Computed values

With MACE-MPA-0 (machine-learned potential), we obtain for AlIn3O6 (R3) a shear modulus (Hill average) of 75.53 GPa, a Young's modulus (Hill average) of 196.6 GPa, an elastic constant C11 of 295.7 GPa, an elastic constant C12 of 138.7 GPa, an elastic constant C13 of 100.5 GPa and an elastic constant C33 of 234.3 GPa. With DFT-PBEsol, we obtain for NbTaAs2 (Imm2) a shear modulus (Hill average) of 96.16 GPa, a Young's modulus (Hill average) of 245.7 GPa, a Poisson's ratio (Hill average) of 0.278, a longitudinal speed of sound in a polycrystal of 5.515 km/s, a transverse speed of sound in a polycrystal of 3.060 km/s and an elastic Debye temperature of 393.7 K. With MACE-MPA-0 (machine-learned potential), we obtain for Ti2SiGe (Pmmm) a shear modulus (Hill average) of 35.91 GPa and a Young's modulus (Hill average) of 97.50 GPa. Calculations on In5BN6 (P31m) with GFN1-xTB (tight binding) yield a shear modulus (Hill average) of 41.22 GPa, a Young's modulus (Hill average) of 108.6 GPa, an elastic constant C11 of 161.5 GPa, an elastic constant C12 of 73.98 GPa, an elastic constant C13 of 62.76 GPa and an elastic constant C33 of 168.4 GPa. Calculations on sodium iodide (Fm-3m) with DFT-PBEsol yield a shear modulus (Hill average) of 9.34 GPa, a Young's modulus (Hill average) of 23.77 GPa, an elastic constant C11 of 36.97 GPa, an elastic constant C12 of 7.62 GPa and an elastic constant C44 of 6.85 GPa. In experiments on it, the shear modulus is 8.6 GPa (rock salt, single crystal, 295 K, Hill average of single-crystal constants, ultrasonic pulse), the Young's modulus is 21.85 GPa (NaCl structure, polycrystal, 298 K, Voigt-Reuss-Hill average of single-crystal constants, from single-crystal elastic constants), the C11 is 30.2 GPa (cubic, single crystal, 298 K), the C12 is 9.15 GPa (NaCl type, single crystal, 298 K) and the C44 is 7.33 GPa (cubic, single crystal). With DFT-PBE, we obtain for zinc-blende HgSe (F-43m) a shear modulus (Hill average) of 13.79 GPa, a Young's modulus (Hill average) of 37.37 GPa, an elastic constant C11 of 52.88 GPa, an elastic constant C12 of 38.21 GPa, an elastic constant C44 of 21.00 GPa and a Poisson's ratio (Hill average) of 0.355. When HgSe (F-43m) is measured, the shear modulus is 14.8 GPa (isotropic average of measured elastic constants), the C11 is 69 GPa (0 K, 10 MHz ultrasonic pulse-echo), the C12 is 44 GPa (300 K), the C44 is 22 GPa (single crystal, 298 K) and the Poisson's ratio is 0.361 (isotropic average of measured elastic constants). Calculations on isoferroplatinum (Pt3Fe) with MACE-MPA-0 (machine-learned potential) (remark: not the ground state) yield a shear modulus (Hill average) of 99.54 GPa, a Young's modulus (Hill average) of 263.3 GPa, an elastic constant C11 of 346.9 GPa, an elastic constant C12 of 198.1 GPa, an elastic constant C44 of 121.0 GPa and a Poisson's ratio (Hill average) of 0.323. Calculations on Ni3Co3FeMn (P-4m2) with MEAM (force field) yield a shear modulus (Hill average) of 76.84 GPa, a Young's modulus (Hill average) of 203.7 GPa, an elastic constant C11 of 264.8 GPa, an elastic constant C12 of 168.2 GPa, an elastic constant C13 of 154.8 GPa and an elastic constant C33 of 266.6 GPa. With MACE-MPA-0 (machine-learned potential), we obtain for MgPbSSe (Pmm2) a shear modulus (Hill average) of 16.76 GPa, a Young's modulus (Hill average) of 43.57 GPa, a Poisson's ratio (Hill average) of 0.300, a longitudinal speed of sound in a polycrystal of 3.339 km/s, a transverse speed of sound in a polycrystal of 1.786 km/s and an elastic Debye temperature of 197.8 K. With PET-OMAD-S (machine-learned potential), we obtain for thallium lead triiodide (Pm-3m) a shear modulus (Hill average) of 4.88 GPa, a Young's modulus (Hill average) of 13.51 GPa, an elastic constant C11 of 49.53 GPa, an elastic constant C12 of 4.55 GPa, an elastic constant C44 of 0.34 GPa and a Poisson's ratio (Hill average) of 0.385. With PET-OMat-S (machine-learned potential), we obtain for LiMgSb (P4/nmm) a shear modulus (Hill average) of 17.03 GPa, a Young's modulus (Hill average) of 44.84 GPa, an elastic constant C11 of 75.55 GPa, an elastic constant C12 of 25.90 GPa, an elastic constant C13 of 24.12 GPa and an elastic constant C33 of 67.23 GPa. Calculations on CdHgSeTe (Pmm2) with PET-OMat-S (machine-learned potential) yield a shear modulus (Hill average) of 13.52 GPa, a Young's modulus (Hill average) of 36.24 GPa, a Poisson's ratio (Hill average) of 0.340, a longitudinal speed of sound in a polycrystal of 2.941 km/s, a transverse speed of sound in a polycrystal of 1.448 km/s and an elastic Debye temperature of 150.2 K. Calculations on In6P2AsSb3 (Pmm2) with DFT-PBEsol yield a shear modulus (Hill average) of 23.72 GPa, a Young's modulus (Hill average) of 61.64 GPa, a Poisson's ratio (Hill average) of 0.300, a Vickers hardness (empirical estimate) of 3.581 GPa, a longitudinal speed of sound in a polycrystal of 3.902 km/s and a transverse speed of sound in a polycrystal of 2.087 km/s. Calculations on GaCu2ScO4 (P-3m1) with MACE-MPA-0 (machine-learned potential) yield a shear modulus (Hill average) of 45.51 GPa, a Young's modulus (Hill average) of 122.3 GPa, an elastic constant C11 of 184.9 GPa, an elastic constant C12 of 76.51 GPa, an elastic constant C13 of 89.39 GPa and an elastic constant C33 of 347.1 GPa. With PET-OMAD-S (machine-learned potential), we obtain for rock-salt niobium(III) nitride a shear modulus (Hill average) of 167.6 GPa, a Young's modulus (Hill average) of 433.8 GPa, an elastic constant C11 of 685.7 GPa, an elastic constant C12 of 183.4 GPa, an elastic constant C44 of 127.2 GPa and a Poisson's ratio (Hill average) of 0.294. When it is measured, the shear modulus is 165 GPa (Voigt average of elastic constants measured by neutron scattering), the Young's modulus is 360 GPa (cubic, 298 K), the C11 is 608 GPa (295 K, neutron scattering), the C12 is 134 GPa (295 K, neutron scattering), the C44 is 117 GPa (295 K, neutron scattering) and the Poisson's ratio is 0.26 (sound velocity). With DFT (r2SCAN), we obtain for diamond-cubic germanium (Fd-3m) a shear modulus (Hill average) of 55.13 GPa, a Young's modulus (Hill average) of 132.2 GPa, an elastic constant C11 of 127.7 GPa, an elastic constant C12 of 45.97 GPa and an elastic constant C44 of 67.37 GPa. Experimentally, Ge (Fd-3m) has a shear modulus of 54.6 GPa, a Young's modulus of 141 GPa (orientation average), a C11 of 129 GPa (diamond), a C12 of 48.8 GPa (single crystal, 298 K) and a C44 of 67.1 GPa (single crystal, 298 K). Calculations on magnesium metastannate (R32) with SevenNet-l3i5 (machine-learned potential) yield a shear modulus (Hill average) of 71.42 GPa, a Young's modulus (Hill average) of 183.8 GPa, an elastic constant C11 of 249.8 GPa, an elastic constant C12 of 107.6 GPa, an elastic constant C13 of 84.71 GPa and an elastic constant C33 of 241.2 GPa. With DFT-PBEsol, we obtain for zinc-blende gallium monoarsenide (F-43m) a shear modulus (Hill average) of 41.79 GPa, a Young's modulus (Hill average) of 103.8 GPa, an elastic constant C11 of 106.0 GPa, an elastic constant C12 of 47.33 GPa and an elastic constant C44 of 52.96 GPa. When it is measured, the shear modulus is 46.6 GPa, the Young's modulus is 120 GPa (zincblende), the C11 is 118.8 GPa (single crystal, 300 K), the C12 is 53.72 GPa (single crystal, 300 K) and the C44 is 59.6 GPa (zincblende). With SevenNet-0 (machine-learned potential), we obtain for GaIn3As4 (Pmm2) a shear modulus (Hill average) of 19.37 GPa, a Young's modulus (Hill average) of 50.77 GPa, a Poisson's ratio (Hill average) of 0.310, a Vickers hardness (empirical estimate) of 2.925 GPa, a longitudinal speed of sound in a polycrystal of 3.657 km/s and a transverse speed of sound in a polycrystal of 1.917 km/s. With GFN1-xTB (tight binding), we obtain for GeSi2 (P-3m1) a shear modulus (Hill average) of 41.56 GPa, a Young's modulus (Hill average) of 106.4 GPa, an elastic constant C11 of 142.6 GPa, an elastic constant C12 of 53.04 GPa, an elastic constant C13 of 46.50 GPa and an elastic constant C33 of 148.6 GPa. Calculations on GeTi2O6 (C222) with rigid-ion Morse (force field) yield a shear modulus (Hill average) of 18.57 GPa, a Young's modulus (Hill average) of 52.39 GPa, a Poisson's ratio (Hill average) of 0.411, a longitudinal speed of sound in a polycrystal of 6.813 km/s, a transverse speed of sound in a polycrystal of 2.652 km/s and an elastic Debye temperature of 338.6 K. Calculations on Y2Mg3Sb4 (P-43m) with MACE-MPA-0 (machine-learned potential) yield a shear modulus (Hill average) of 5.32 GPa, a Young's modulus (Hill average) of 15.32 GPa, an elastic constant C11 of 65.97 GPa, an elastic constant C12 of 32.13 GPa, an elastic constant C44 of 1.79 GPa and a Poisson's ratio (Hill average) of 0.441. Calculations on Pb2NBr (R-3m) with PET-MAD-S 1.6 (machine-learned potential) yield a shear modulus (Hill average) of 20.82 GPa, a Young's modulus (Hill average) of 55.56 GPa, an elastic constant C11 of 76.96 GPa, an elastic constant C12 of 44.95 GPa, an elastic constant C13 of 39.30 GPa and an elastic constant C33 of 104.3 GPa. Calculations on Ga3Al3P5Sb (P3m1) with PET-OMat-S (machine-learned potential) yield a shear modulus (Hill average) of 40.07 GPa, a Young's modulus (Hill average) of 100.8 GPa, an elastic constant C11 of 122.6 GPa, an elastic constant C12 of 46.28 GPa, an elastic constant C13 of 33.74 GPa and an elastic constant C33 of 153.7 GPa. Calculations on Ge3Si7 (R3m) with Tersoff (force field) yield a shear modulus (Hill average) of 54.29 GPa, a Young's modulus (Hill average) of 135.8 GPa, an elastic constant C11 of 172.7 GPa, an elastic constant C12 of 55.53 GPa, an elastic constant C13 of 44.82 GPa and an elastic constant C33 of 180.8 GPa. Calculations on In3PAs2 (I-4m2) with DFT (LDA) yield a shear modulus (Hill average) of 29.52 GPa, a Young's modulus (Hill average) of 76.64 GPa, an elastic constant C11 of 109.1 GPa, an elastic constant C12 of 30.56 GPa, an elastic constant C13 of 50.43 GPa and an elastic constant C33 of 88.51 GPa. Calculations on MoNiSi (F-43m) with MACE-MPA-0 (machine-learned potential) yield a shear modulus (Hill average) of 48.59 GPa, a Young's modulus (Hill average) of 134.6 GPa, an elastic constant C11 of 264.4 GPa, an elastic constant C12 of 161.6 GPa, an elastic constant C44 of 46.80 GPa and a Poisson's ratio (Hill average) of 0.385. Calculations on Ga3Ir2La2Sb3 (Cm) with PET-MAD-S 1.6 (machine-learned potential) yield a shear modulus (Hill average) of 28.80 GPa and a Young's modulus (Hill average) of 77.67 GPa. With EAM (force field), we obtain for AlCuCo (P3m1) (remark: doubtful: it relaxed to a cell whose proportions differ from the given one's by over 8%) a shear modulus (Hill average) of 30.16 GPa, a Young's modulus (Hill average) of 80.68 GPa, an elastic constant C11 of 133.6 GPa, an elastic constant C12 of 60.75 GPa, an elastic constant C13 of 49.47 GPa and an elastic constant C33 of 159.0 GPa. With SevenNet-l3i5 (machine-learned potential), we obtain for MoW5NbTa (R3m) a shear modulus (Hill average) of 70.50 GPa, a Young's modulus (Hill average) of 194.7 GPa, an elastic constant C11 of 371.0 GPa, an elastic constant C12 of 230.5 GPa, an elastic constant C13 of 219.7 GPa and an elastic constant C33 of 361.6 GPa. With PET-OMat-S (machine-learned potential), we obtain for TiWRuCu (P4mm) a shear modulus (Hill average) of 79.98 GPa, a Young's modulus (Hill average) of 211.0 GPa, an elastic constant C11 of 276.3 GPa, an elastic constant C12 of 185.5 GPa, an elastic constant C13 of 156.0 GPa and an elastic constant C33 of 224.3 GPa. Calculations on Sn3MoS8 (R-3m) with PET-MAD-S 1.6 (machine-learned potential) yield a shear modulus (Hill average) of 24.97 GPa, a Young's modulus (Hill average) of 62.21 GPa, an elastic constant C11 of 68.39 GPa, an elastic constant C12 of 22.21 GPa, an elastic constant C13 of 21.84 GPa and an elastic constant C33 of 104.2 GPa.